{"formula": "cubic ZnSe", "case": "relaxed from R3m", "experiment": "band gap = 2.7 eV (bulk)", "xc": "HSE06", "calculated energy band gap [eV]": 2.47}
{"formula": "Mn4AuC2As", "sg": "P-6m2, no. 187", "xc": "HSE06", "remark": "doubtful", "D(E) averaged from about 0.2 eV below to about 0.2 eV above EF [states/eV per atom]": 0.308}
{"formula": "Ta2Sn3Te10", "sg": "P-3m1, no. 164", "xc": "LDA", "calculated energy band gap [eV]": 0.00}
{"formula": "Cd3PdGa3Sn2", "sg": "P-62m", "xc": "r²SCAN", "V/N [Å³/atom]": 21.5}
{"formula": "NbSbTe", "sg": "P4/nmm", "case": "on the lattice of PuSbTe", "xc": "PBEsol+DMFT", "largest screened d-shell local moment in the paramagnetic phase [Bohr magnetons]": 0.535, "maximum equal-time d-shell moment [Bohr magnetons]": 1.872, "quasiparticle mass enhancement factor m*/mb": 1.345}
{"formula": "HfPt2S2Se4", "sg": "Cm, no. 8", "xc": "optB88-vdW", "calculated min. direct gap [eV]": 0.879}
{"formula": "LaInS2", "sg": "R-3m, no. 166", "xc": "SCAN+rVV10", "V/N [Å³/atom]": 28.5}
{"formula": "KTlRuF6", "sg": "F-43m, no. 216", "xc": "WC", "remark": "doubtful: the average over energy may be far from the value at the Fermi level itself, and can even change the other way", "D(E) averaged from about 0.2 eV below to about 0.2 eV above EF [states/eV per atom]": 0.868}
{"formula": "ordered Mg0.25Hg0.75Se", "sg": "Pc, no. 7", "xc": "PET-OMAD-S (machine-learned potential)", "V/N [Å³/atom]": 28.1}
{"formula": "TeP2O6F2", "sg": "P-3, no. 147", "case": "+2% (0001) biaxial strain", "xc": "SevenNet-l3i5+D3(BJ) (machine-learned potential)", "energy relative to the unstrained structure [meV/atom]": 1.621, "average in-plane normal stress (+ tensile, − compressive) [GPa]": 0.868}
{"formula": "C2N4O4S3", "sg": "C2/c, no. 15", "experiment": "volume = 15.61 Å³/atom (293 K, diffraction)", "xc": "r2SCAN+D3(BJ)", "V/N [Å³/atom]": 14.9}
{"formula": "Ca2ScAgS4", "sg": "P2/m", "case": "-1.2% uniaxial strain along [100]", "xc": "PBEsol", "reciprocal of the direction-averaged inverse hole effective mass [mₑ]": 0.522, "energy relative to the unstrained structure [meV/atom]": 0.896, "uniaxial tensile stress (negative in compression) [GPa]": -1.109}